[PET-MAD-S 1.6 (machine-learned potential)] AgAl6 (R-3), (11-20) surface, 7.5 Å film: surface energy = 1.08 J/m²
[PBE] In₄AsP₃ (P4̄3m, cubic): formation energy = -0.23 eV per atom
[LAK] SnBaNaKO₄ (P1̄, triclinic) (remark: doubtful: it includes the strain energy of another functional's geometry): energy of mixing from K2BaSnO4 and Na2BaSnO4 in the C2/m structure = 19.01 meV/atom
[r²SCAN] MnRb₂S₂ (Ibam, orthorhombic), neutral manganese vacancy, 30-atom supercell (remark: not the ground state): mean outward shift of the defect site's first shell of neighbours = 0.312 Å, largest shift of a host atom = 0.586 Å
[PBEsol] CaBaSb₄ (Pm, monoclinic), neutral calcium-on-antimony antisite (site 1 of 4), 24-atom cell, chemical potentials of the pure elements: formation energy = -0.06 eV
[PBEsol] Al₂Ga₂InAs₅ (Cm, monoclinic), neutral aluminum vacancy (site 1 of 2), 30-atom cell, chemical potentials of the pure elements (remark: doubtful): formation energy = 3.65 eV
[HSE06] Li4CuFeCl8 (C2/m), Zn substituting for Li (site 2 of 2), 1 in 8: net spin moment of the cell = 9 μB, largest spin moment on one atom = 3.545 μB
[PBE] SnHfSr₂O₆ (I4/m, tetragonal) (remark: without LO-TO splitting): highest zone-center phonon frequency = 769 cm⁻¹
[PBE] cobalt(001) surface (Fd3̄m, cubic), 4.3 Å thin film: net magnetic moment = 1.78 μB per atom
[HSE06] Ti₂ZrHfPb₄O₁₂ (I4mm, tetragonal): computed band gap = 3.53 eV
[PBE] Ge3Si3N8 (P-6), B substituting for Ge, 1 in 6 (remark: doubtful: the moment doesn't fit the electron count, so bands are partly filled on this k-mesh): net spin moment of the cell = 0.852 μB, largest spin moment on one atom = 0.120 μB
[PBEsol] D022 vanadium trialuminide(100) surface, 5.6 Å thin film: density of states within about 0.2 eV of the Fermi level = 0.691 states/eV per atom, spin polarisation near the Fermi level = -15.27 %, largest spin moment on one atom = 0.594 μB
[PBEsol] Ti₃HfO₈ (Pm, monoclinic), nitrogen-for-oxygen substitution (site 5 of 8), 1 out of 16: net spin moment of the cell = 0.999 μB, largest spin moment on one atom = 0.448 μB
[PBE] Sb₂Se₂Te, arsenic-for-tellurium substitution in a sheet, with 25% arsenic: height between the outermost atoms = 7.239 Å, mean distance from the doped site to its 6 nearest neighbours = 3.044 Å, change in area per atom = -1.364 %
[PBEsol] half-Heusler NiErSb: volume = 20.4 Å³ per atom [experiment: volume 20.55 Å³/atom (diffraction)]
[PBEsol] NiFeMn (P3m1, trigonal) (remark: without LO-TO splitting): highest zone-center phonon frequency = 343 cm⁻¹